First-principles data

According to r2SCAN, the (112) surface plane of Ag2 Pd5 Sn1 (I4/mmm, tetragonal) has an E_surf of 1.4 J/m2.
At the HSE06 level, Cd2 Mg1 Se3 (Imm2, orthorhombic) shows a calculated min. direct gap of 2.16 eV and a calculated band gap with SOC of 2.04 eV.
At the r²SCAN+rVV10 level, Ca3Hg2Se5 (I-4m2) shows a cell volume per atom of 32 A^3/atom.
According to HSE06, Na1 P2 S6 Sc1 (Fdd2, orthorhombic) has a formation energy of -1.0 eV/atom.
Measurements on Mg0.25Zn0.75Te (alloy, F-43m) find a band gap of 2.4 eV (UV-vis-NIR transmittance). According to DD-r²SCANH with spin-orbit coupling, ordered Mg0.25Zn0.75Te (I-42m, tetragonal) has a calculated energy gap of 2.5 eV.
At the r2SCAN level, Be3 Se4 Zn1 (I-42m, tetragonal) shows a calculated energy gap of 3.1 eV.
At the r²SCAN+rVV10 level, the (110) surface plane of Ta1 W8 (I4/mmm, tetragonal) shows an E_surf of 3.8 J/m2.
According to the study of a defect in HSE06 (in r²SCAN's lattice), Sc on Zn's site in ZnMo2O7 (P21) has a HSE06 donor charge transition level below the conduction band minimum of 1.17 eV, a HSE06 defect acceptor level above the VBM of 4.51 eV and a depth of the deepest CTL from the closest band edge (HSE06 hybrid functional) of 1.17 eV.